Calculated properties

Formula  Space group  Case  Functional  Remark  Result  measured
K4ZnP2  R-3m, rhombohedral  at a (0001) biaxial strain of +1%  GGA-PBEsol  -  unit cell dimension a 5.633 Å; c lattice constant 25.83 Å  unstrained K4ZnP2 (R-3m): a = 5.664, c = 26.101 Å (diffraction)
MgZnO2  P3m1, trigonal  neutral magnesium vacancy defect, biaxially strained by +2% in the (0001) plane, cell of 36 atoms  GGA-PBEsol  -  total magnetic moment per cell 1.954 μ_B; largest on-site spin moment 0.241 μ_B  -
(110)-oriented silica surface  I-4, tetragonal  12.5 Å thick film  GGA-PBE  -  surface energy σ 1.58 J m⁻²  SiO2 (amorphous): mean surface energy 0.26 J/m² (296 K, total surface energy (enthalpy), heat of solution)
(0001)-oriented alpha-cobalt surface  P63/mmc, hexagonal  17.8 Å thick film  SevenNet-0 (machine-learned potential)  -  surface energy σ 1.82 J m⁻²  Co (β (HCP), P63/mmc): mean surface energy 2.1 J/m²
HfZrCN  P3m1  neutral C-on-N antisite, 36-atom cell  r²SCAN  -  near-Fermi-level density of states (DOS, window half-width ≈ 0.4 eV) 0.287 states/eV per atom  -
(11-20)-oriented Tl2VCS surface  P-6m2, hexagonal  6.8 Å thick film  LDA  doubtful  net spin moment 0.13 μB/atom  -
Hf2Nb3WN6  P3m1, trigonal  vanadium dopant on a tungsten site, on 1 of 4 sublattice sites  GGA-PBE  -  unit cell dimension a 3.008 Å; c lattice constant 16.71 Å; mean distance between the dopant and its 6 nearest neighbours 2.176 Å; ΔV/V (per-atom volumes) -0.578 %  -
Ru2CoAl3  Cmmm  (100) surface, 6.2 Å film  GGA-PBEsol  -  surface energy σ 2.54 J m⁻²  -
CeCo2Si2  I4/mmm  (100) surface, 3.9 Å film  r2SCAN+rVV10  -  IP 4.09 eV  -
Ga2SeS  R3m, rhombohedral  -  LDA  doubtful: it includes the strain energy of another functional's geometry  E_form -0.61 eV atom⁻¹  -
(11-20)-oriented Ga2AsSb surface  P3m1, trigonal  8.3 Å thick film  GGA-PBEsol  -  surface energy σ 0.48 J m⁻²  -
(100)-oriented lithium iron arsenide surface  P4/nmm, tetragonal  3.8 Å thick film  PET-OMat-S (machine-learned potential)  -  surface energy σ 0.99 J m⁻²  -
Tc2Al  I4/mmm  neutral Al vacancy, 27-atom cell, Al-rich  PET-OMAD-S (machine-learned potential)  -  E_form 3.30 eV  -
Cd2Zn3S5  Cm  neutral S-on-Cd antisite (site 1 of 2), 30-atom cell, from the pure elements  GGA-PBE  -  E_form 3.05 eV  -
K2Li8TaNbO10  P1, triclinic  -  MACE-MPA-0 (machine-learned potential)  -  bulk modulus B0 64 GPa  -
TiVO4  Cmmm, orthorhombic  -  GGA-PBEsol  -  net spin moment 0.17 μB/atom  -